At the DFT-PBEsol level, ZrPdAg (space group I4mm) shows an atomic volume of 17.5 Å^3/atom. According to DFT-r2SCAN, Sn4S6SeTe (space group R3m) (+5.4% shear strain between [11-20] and [0001]) has a calculated minimum direct band gap of 0.378 eV. According to EAM (force field), CoCu3Al intermetallic (space group I4mm, #107) (remark: doubtful: the cell is unstable against strain in DFT) has a Hill-averaged shear modulus G_H of 24.92 GPa, a Hill Young's modulus E_H of 69.51 GPa, a second-order elastic constant C11 of 113.8 GPa, a second-order elastic constant C12 of 111.9 GPa, a second-order elastic constant C13 of 105.0 GPa and a second-order elastic constant C33 of 117.5 GPa. According to PET-MAD-S 1.6 (machine-learned potential), lithium zinc aluminum selenide (LiZn2AlSe4) (space group I-4, #82) has a minimum optical phonon frequency ω_min at the Γ point (imaginary modes negative) of 78.03 cm⁻¹. At the DFT-PBEsol level, Mg4CsSbP2 (space group P4/mmm, #123) shows a Hill-averaged shear modulus G_H of 15.81 GPa, a Hill Young's modulus E_H of 39.77 GPa, a second-order elastic constant C11 of 75.08 GPa, a second-order elastic constant C12 of 12.64 GPa and a second-order elastic constant C13 of 10.70 GPa. According to DFT-r2SCAN, strontium manganese oxide (SrMnO3) (space group R-3c, #167) (AFM, alternating (0001) planes) (remark: doubtful: it includes the strain energy of another functional's geometry) has a total energy relative to the ferromagnetically initialized calculation of -52.70 meV per Mn atom. At the MACE-MPA-0 (machine-learned potential) level, BaYLiTe3 (space group P21/m) shows a minimum optical phonon frequency ω_min at the Γ point (imaginary modes negative) of 34.53 cm⁻¹. At the PET-OMAD-S+D3(BJ) (machine-learned potential) level, strontium silver tin sulfide (SrAg2SnS4) (space group I222, #23) (-1.6% uniaxial deformation along [010]) shows an atomic volume of 21.7 Å^3/atom. According to PET-OMAD-S+D3(BJ) (machine-learned potential), S (space group C2/c, #15) (4 GPa) (remark: doubtful: it relaxed to a cell whose proportions differ from the given one's by over 8%) has an atomic volume of 18.8 Å^3/atom. Experiment gives S (Fddd) at ambient pressure a volume of 25.78 Å³/atom (diffraction). According to DFT-r2SCAN, strontium cobalt vanadium oxide (Sr3CoVO6) (space group R-3c, #167) has a magnetization M of 0.28 μ_B/atom. At the rev-vdW-DF2 level, tin hafnium fluoride (Sn2HfF8) (space group C2/m, #12) ((001) biaxial strain, ε = +0.75%) shows a first-shell Hf bond distance (max.) of 2.015 Å and an out-of-plane strain normal to (001) of -1.139 %. At the PBEsol+DMFT level, LuNiGa5 (space group P4/mmm) shows a calculated E_gap of 0.00 eV. According to r2SCAN+rVV10, Pb5SiO8 (space group P-1, #2) (remark: doubtful) has an average electron effective mass of 1.40 m_0. According to DFT-r2SCAN, Cs2GeBr4 (space group I4/mmm, #139) has a bulk modulus B of 17 GPa. At the PET-OMat-S (machine-learned potential) level, titanium cadmium phosphide (Ti6Cd2P) (space group P-62m, #189) shows a bulk modulus B of 101 GPa. According to PBEsol+D3(BJ), InGa2Al3N6 (space group P3m1) (-2.25% biaxial strain in the (0001) plane, other dimensions held) has a calculated minimum direct band gap of 1.102 eV. According to DFT-PBEsol, MgPb2ZnS4 (space group I-4) (at 3 GPa) has a calculated E_gap of 1.16 eV. According to DFT-HSE06, TiNi5 intermetallic (space group Cmmm, #65) ((001) biaxial strain, ε = -0.75%) has a calculated E_gap of 0.00 eV. According to N12, B2 CoSi (+0.8% uniaxial deformation along [001]) has a calculated E_gap of 0.00 eV. At the GW (G0W0@PBE) level, ZrHfO2Se2 (space group Pmm2, #25) shows a calculated E_gap of 1.62 eV. According to MACE-MPA-0 (machine-learned potential), tantalum tungsten molybdenum carbide (TaWMo2C4) (space group P3m1, #156) has a Hill-averaged shear modulus G_H of 151.4 GPa, a Hill Young's modulus E_H of 402.1 GPa, a second-order elastic constant C11 of 609.6 GPa, a second-order elastic constant C12 of 257.3 GPa, a second-order elastic constant C13 of 266.4 GPa and a second-order elastic constant C33 of 724.7 GPa. At the DFT-PBEsol level, La4Au3Pb intermetallic (space group Pmm2, #25) shows a θ_D from elastic constants of 134.7 K. According to DFT-r2SCAN, In4NPAs2 (space group P3m1) (at 2 GPa) has an average DOS within approximately ±0.2 eV of the Fermi level of 0.075 states/eV per atom. According to rSCAN, Hf2AuAl intermetallic (space group I4/mmm, #139) has an E_f of -0.43 eV per atom.